Simulation summary

HSE06 predicts that ZrTiO4 (P4/nbm) has a theoretical VBM–CBM gap of 4.6 eV. Experiment gives ZrTiO4 (alloy, Pbcn) a band gap of 3.65 eV (diffuse reflectance at room temperature).